DFT results

cubic Ac3Y (space group Pm-3m) by GGA-PBE → formation energy per atom 0.02 eV/atom
H3C–Si(μ-CH2)Si–H surface dimer (strain ε = +2%) by r2SCAN ΔSCF with a full core hole → Si 2p binding energy shift of the right atom 0.39 eV
NaAl2F7 (space group Imma), ion: Na, by: vacancy by the learned potential PET-MAD (on structures that it relaxed and DFT didn't) → sodium vacancy migration energy E_m (machine-learning interatomic potential) 0.29 eV, ML-potential V_Na diffusion barrier E_mig for transport in all three directions 0.91 eV
tetragonal CaPdSi3 (space group I4mm) by r2SCAN meta-GGA → mass density 4.36 g/cm^3, E_coh 4.56 eV/atom, density of states at the Fermi level 0.301 per eV per atom
hexagonal AlNiZr (space group P-62m) by r2SCAN meta-GGA → formation energy per atom -0.68 eV/atom
cubic AgBa2Pd (space group Fm-3m), (111) slab by r2SCAN meta-GGA → specific surface energy 0.53 J/m2
rhombohedral AlBe2LiO4 (space group R-3m) by HSE06 hybrid DFT → computed smallest valence-to-conduction band separation at the same k-point 9.02 eV
trigonal BaNa4O3 (space group P-31m) by r2SCAN meta-GGA → formation energy per atom -1.65 eV/atom
SmMg2Si2 (space group P4/mmm), (111) surface by r2SCAN meta-GGA → specific surface energy 0.96 J/m2
trigonal CuS2Tm (space group P3m1) by r2SCAN meta-GGA → formation energy per atom -1.61 eV/atom
Rb2Pd3S4 (space group Fmmm) by r2SCAN meta-GGA → mass density 4.57 g/cm^3, ΔE vs. competing phases -67 meV per atom, E_coh 3.71 eV/atom
tetragonal Rh3Sc2Si5 (space group P4/mnc) by r2SCAN meta-GGA → net magnetization 0.00 μ_B/atom
TiFeSb (space group F-43m) by GGA-PBE → maximum magnetic moment on an individual atom 1.24 Bohr magnetons, μ_0M 0.21 T, spin polarization ratio at the Fermi energy (absolute value) 74 %, energy of the lowest non-ferromagnetic order relative to the ferromagnetic state 33 meV per magnetic atom
trigonal CdGe2I6 (space group P-31m), (11-22) slab by r2SCAN+D4 → specific surface energy 0.19 J/m2
Cu3TaTe2Se2 (space group Cmm2) by HSE06+D3 → formation energy per atom -0.25 eV/atom
Li3CuO2 (space group Ibam) by HSE06 hybrid DFT → computed band-gap energy 3.18 eV
C49 TiSi2 (space group Cmcm) by r2SCAN meta-GGA → formation energy per atom -0.55 eV/atom [measured: TiSi2 (Fddd): formation enthalpy = -42.9 kcal/mol, or -0.62 eV/atom (298 K)]
H in W with 8 ppm vacancies at 500 °C by VASP (PBEsol) → migration energy barrier 0.151 eV, trap binding energy (E_B) 1.34 eV, log10 of the apparent diffusion coefficient in m²/s -12.33, log10 K_S,eff (K_S,eff in mol m⁻³ Pa^−½) -1.64
Tl2AlSe2Br (space group Cccm), (310) surface by r2SCAN+rVV10 → specific surface energy 0.28 J/m2
tetragonal Si2Ta (space group I4/mmm), without spin polarization by r2SCAN+rVV10 → mass density 9.10 g/cm^3, E_coh 6.40 eV/atom, density of states at the Fermi level 0.26 per eV per atom [measured: Si2Ta (P6222): density = 9.14 g/cm³ (given as specific gravity)]
ZnSe:N ([N] = 10^16.5 cm⁻³, growth temperature 900 °C, anion share 1) by VASP (PBEsol) → log10 hole carrier concentration (cm-3) 17.98, thermal ionisation energy of the acceptor 0.0820 eV, log₁₀ of the concentration of compensating charges in cm⁻³ 15.42, dopant supersaturation 0.660 eV
Cu5Ga3S7 (space group Cm), no spin by r2SCAN meta-GGA → mass density 4.67 g/cm^3, E_coh 3.81 eV/atom, density of states at the Fermi level 0.012 per eV per atom
orthorhombic Ca3Si4 (space group Imma) by r2SCAN meta-GGA → mass density 2.49 g/cm^3, ΔE vs. competing phases 15 meV per atom, E_coh 4.08 eV/atom, density of states at the Fermi level 0.32 per eV per atom
Sn-adjacent fourfold vacancy in the ZrO2 lattice at a Δμ(O) of −3.9 eV by VASP (PBEsol, Makov-Payne) → optical ionization energy of the first trapped electron 2.89 eV, correlation energy U of the defect center -0.616 eV
orthorhombic CdCsLuTe3 (space group Cmcm) by HSE06 hybrid DFT → computed band-gap energy 2.18 eV
TiO2(B) (space group C2/m), (001) surface by r2SCAN+rVV10 → ionization energy (IE) calculated with a semilocal XC functional 7.51 eV, electron affinity χ from a semilocal functional 4.29 eV [measured: TiO2 (P42/mnm): ionisation energy = 7.57 eV (single crystal, (001) face, UPS work function plus XPS valence-band edge); TiO2 (phase not stated): electron affinity = 3.9 eV]
OsPtBe2 (space group Fm-3m) by r2SCAN meta-GGA → mean atomic volume 11.0 Å^3/atom
clinopyroxene CaZnGe2O6 (space group C2/c) by r2SCAN+U, scaled to measurement → Mn²⁺ emission energy (r2SCAN+U) 1.84 eV
Ge, doped with 10^20.2 cm⁻³ Al, grown at 600 °C with 10^0 bar of hydrogen by VASP (PBEsol with hybrid band edges) → log10 hole carrier concentration (cm-3) 20.20, thermal ionisation energy of the acceptor 0.00694 eV
{Ca8Lu4}[Mg4Sc3Al1](Si12)O48:Ce by GGA-PBEsol → lattice parameter a of the host crystal 12.029 Å
PbMgF6 (space group R-3) by r2SCAN meta-GGA → mass density 5.23 g/cm^3, ΔE vs. competing phases -34 meV per atom, E_coh 3.98 eV/atom
⅔ H + ⅓ I on Si(111) at −2.5% strain by our DFT code (r2SCAN) → E_vac − E_VBM 4.87 eV, electron affinity χ 4.41 eV